{"compound": "(110) chalcopyrite-type zinc silicon phosphide surface", "system": "5.7 Å thick film", "method": "HSE06@PBE", "computed E_g [eV]": 0.93, "experiment": "bulk ZnSiP2 (chalcopyrite, I-42d): band gap 2.1 eV"}
{"compound": "Ge2AsP", "space_group": "Cm", "system": "2D form, 1L", "method": "PBE+D3(BJ)", "computed E_g [eV]": 1.50}
{"compound": "CuPt-ordered InGaSb2", "space_group": "R3m", "system": "Sn substituting for In, 1 in 7", "method": "DFT (PBE)", "unit-cell edge length a [Å]": 4.560, "c [Å]": 22.37, "doped-site bond distance d_avg, averaged over the 4 nearest neighbours [Å]": 2.868, "change in average atomic volume [%]": 0.818}
{"compound": "(110) Hf2Ta3C5 surface", "space_group": "I4/mmm", "system": "4.5 Å thick film", "method": "r²SCAN+rVV10", "work function [eV]": 3.11}
{"compound": "Ga3Al5As4Sb4", "space_group": "P3m1", "system": "neutral As-on-Al antisite (site 2 of 5), 48-atom cell", "method": "DFT (PBEsol)", "average displacement of first-nearest-neighbor atoms away from the defect site [Å]": 0.106, "largest host-atom relaxation distance [Å]": 0.188}
{"compound": "SnSiO4", "space_group": "Cmmm", "system": "(010) surface, 6.5 Å film", "method": "DFT (PBE)", "EA [eV]": 5.93}
{"compound": "MgPb3I8", "space_group": "P2/m", "system": "sheet, 2 layers", "method": "PBE+D3(BJ)", "harmonic mean of the directional hole effective masses [mₑ]": 1.521}
{"compound": "PbSe (lead selenide)", "system": "2D form", "method": "DFT-LDA", "EA [eV]": 3.65}
{"compound": "ScB7N8", "space_group": "Cm", "system": "neutral N vacancy (site 4 of 8), 48-atom cell", "method": "DFT (PBE)", "remark": "doubtful", "net μ_spin per cell [μ_B]": 1}
{"compound": "ZnTe (zinc telluride)", "system": "(110) surface plane, 10.6 Å thick film", "method": "CHGNet 0.3.0 (machine-learned potential)", "surface energy per unit area [J m-2]": 0.09, "experiment": "surface energy 0.56 J/m² ((110) face, fracture energy, fracture experiments)"}
{"compound": "(11-20) wurtzite indium antimonide surface", "space_group": "P6_3mc", "system": "4.7 Å thick film", "method": "DFT-LDA", "ionisation energy [eV]": 5.12, "experiment": "InSb (F-43m): ionisation energy 4.8 eV (photoemission threshold)"}
{"compound": "(001) PtSn4-type IrSn4 surface", "system": "9.5 Å thick film", "method": "DFT (PBEsol)", "computed E_g [eV]": 0.00, "experiment": "bulk IrSn4 (I41/acd): band gap 0 eV (a metal, no gap)"}
{"compound": "Cd8SSeTe6", "space_group": "Pmm2", "system": "v_Te^{×} center (site 1 of 3), 32 atoms per supercell, pure elements as reference", "method": "revPBE", "remark": "doubtful: it includes the strain energy of another functional's geometry", "defect formation energy [eV]": 2.17}
{"compound": "TaTi3Si3Ge", "space_group": "Pmm2", "method": "DFT (PBEsol)", "near-Fermi-level density of states (DOS, window half-width ≈ 0.4 eV) [states/eV per atom]": 0.592}
{"compound": "(11-20) 2H-copper scandium oxide surface", "system": "8.0 Å thick film", "method": "rigid-ion Morse (force field)", "surface energy per unit area [J m-2]": 1.17}
{"compound": "Al6PAs3Sb2", "space_group": "Cm", "system": "v_As^{×} center (site 3 of 3), 36 atoms per supercell, pure elements as reference", "method": "DFT (PBE)", "defect formation energy [eV]": 3.97}
{"compound": "hexagonal graphite (carbon)", "method": "vdW-DF-cx", "cell volume per atom [Å³/atom]": 8.5, "experiment": "volume 8.82 Å³/atom (diffraction)"}
{"compound": "(110) TlBi surface", "space_group": "F-43m", "system": "9.7 Å thick film", "method": "rVV10", "work function [eV]": 4.33}
{"compound": "4H-copper", "space_group": "P6_3/mmc", "method": "LDA (VWN)", "computed E_g [eV]": 0.00, "experiment": "Cu (Fm-3m): band gap 0 eV (a metal, no gap)"}
{"compound": "(100) orthorhombic iron diselenide surface", "system": "7.0 Å thick film", "method": "DFT-LDA", "remark": "doubtful", "surface energy per unit area [J m-2]": 1.95}
{"compound": "ScInGaN3", "space_group": "P2_1/m", "method": "DFT (PBE)", "conduction-band effective mass [mₑ]": 0.17}
{"compound": "(010) PtPdSi2 surface", "space_group": "P2_1/m", "system": "7.1 Å thick film", "method": "DFT (PBE)", "work function [eV]": 4.74}
{"compound": "MgHg2ZnTe4", "space_group": "I-4", "method": "PET-OMat-S (machine-learned potential)", "ΔE_f [eV/atom]": -0.41}
{"compound": "Cs3KAg2Bi2", "space_group": "Pm", "method": "SevenNet-0 (machine-learned potential)", "remark": "doubtful: it relaxed to a cell whose proportions differ from the given one's by over 8%", "ΔE_f [eV/atom]": -0.34}
{"compound": "PdCuSi4", "space_group": "R-3m", "method": "DFT (PBE)", "near-Fermi-level density of states (DOS, window half-width ≈ 0.4 eV) [states/eV per atom]": 0.315}
{"compound": "Na2BiSbO6", "space_group": "R3", "system": "Mg_Na center (site 2 of 2), 1-in-8 replacement", "method": "DFT (PBE)", "unit-cell edge length a [Å]": 5.555, "c [Å]": 15.74, "doped-site bond distance d_avg, averaged over the 6 nearest neighbours [Å]": 2.318, "change in average atomic volume [%]": -2.369}
{"compound": "(110) RbKCl2 surface", "space_group": "P4/mmm", "system": "12.5 Å thick film", "method": "DFT-LDA", "ionisation energy [eV]": 6.26}
{"compound": "(100) LaSbTe surface", "space_group": "P4/nmm", "system": "10.9 Å thick film", "method": "optB88-vdW", "near-Fermi-level density of states (DOS, window half-width ≈ 0.2 eV) [states/eV per atom]": 0.449}
{"compound": "Nb2TiVSe8", "space_group": "C2/m", "method": "DFT (PBEsol)", "cell volume per atom [Å³/atom]": 20.4}
{"compound": "corundum (alumina)", "system": "(0001) surface plane, 4.4 Å thick film", "method": "r²SCAN+D4", "computed minimum vertical band gap [eV]": 4.063, "experiment": "bulk Al2O3 (corundum, R-3c): band gap 9.1 eV (300 K, normal-incidence specular reflectance)"}
{"compound": "WReSe4", "space_group": "Cm", "method": "PBE+SOC", "near-Fermi-level density of states (DOS, window half-width ≈ 0.2 eV) [states/eV per atom]": 0.386}
{"compound": "HfVS4", "space_group": "C2/m", "method": "PBE+D3(BJ)", "unit-cell edge length a [Å]": 12.69, "b lattice parameter [Å]": 3.413, "c [Å]": 5.926}